Simulation summary

| crystal | space group | system | functional | remark | result | experiment |
|---|---|---|---|---|---|---|
| Sr2CrTeO6 | P-1 | - | PBE+U | - | lattice constant a 5.602 Å; lattice constant b 5.602 Å; lattice constant c 5.805 Å | - |
| TaWMo2Se8 | Pmm2 | - | DFT (LDA) | doubtful | density of states within about 0.4 eV of the Fermi level 0.274 states/eV per atom | - |
| SiGe | R-3m | - | MACE-MPA-0 (machine-learned potential) | - | elastic constant C44 41.06 GPa; Poisson's ratio (Hill average) 0.250; Vickers hardness (empirical estimate) 7.105 GPa; longitudinal speed of sound in a polycrystal 6.051 km/s; transverse speed of sound in a polycrystal 3.494 km/s; elastic Debye temperature 414.1 K | - |
| NbSSe | - | sheet | DFT-PBE | - | density of states within about 0.2 eV of the Fermi level 0.932 states/eV per atom | - |
| W2Mo2S5Se3 | Pm | uniaxial strain ∥ [100]: -1.2% | GFN1-xTB (tight binding) | - | hole mass (harmonic mean over directions) 1.021 m_e; energy relative to the unstrained cell 1.326 meV/atom; uniaxial stress, positive in tension -1.989 GPa | - |
| 1T-SnSe2 | P-3m1 | - | PBE+D3(BJ) | - | volume 25.6 Å³/atom | volume = 25.64 Å³/atom (diffraction) |
| Ta3Nb3Ru2C4 | P-3m1 | -1% uniaxial strain along [1-100] | DFT-PBE | - | density of states within about 0.4 eV of the Fermi level 0.560 states/eV per atom; energy relative to the unstrained cell 1.478 meV/atom; uniaxial stress, positive in tension -3.502 GPa | - |
| HfGeSi2N4O2 | P1 | - | SevenNet-l3i5+D3(BJ) (machine-learned potential) | - | volume 13.5 Å³/atom | - |
| Al4P3As | Pm | +0.75% (100) biaxial strain | DFT-PBEsol | - | calculated band gap 1.33 eV | - |
| TiAlCu2 | P4mm | - | EAM (force field) | doubtful: it relaxed to a cell whose proportions differ from the given one's by over 8% | elastic constant C44 57.21 GPa; Poisson's ratio (Hill average) 0.366; longitudinal speed of sound in a polycrystal 4.586 km/s; transverse speed of sound in a polycrystal 2.111 km/s; elastic Debye temperature 289.1 K | - |
| PbGeSTe | R3m | - | DFT (r2SCAN) | - | mean electron mass 0.21 m_e | - |
| rocksalt NaBr | - | uniaxial ε_[001] = +3%, ε⊥ = 0 | SevenNet-0 (machine-learned potential) | - | energy relative to the unstrained cell 2.469 meV/atom; uniaxial stress, positive in tension 0.900 GPa | - |